Computed values

monoclinic Cu2SnBr6 (C2/m) | HSEsol | calculated energy gap: 1.68 eV
MnFeO3 (Cc) | r2SCAN+U | maximum altermagnetic spin splitting: 0.23 eV | average AM spin splitting: 0.063 eV
triclinic Mg3Fe3Ti2O12 (P1) | DFT-r2SCAN (remark: the magnetic order is undecided) | maximum local magnetic moment: 3.77 μB | μ0M: 0.00 T
CdNi2TeO6 (R3) | a Pourbaix diagram (r2SCAN+U, with tabulated energies of ions and oxides) | maximum percentage of non-O, non-H atoms lost to dissolution or gas evolution at pH 14 from 0.6 to 1.5 V: 50 % | volume ratio of oxygen-containing solid products to the parent phase at its least stable potential between 0.6 and 1.5 V at pH 14: 0.8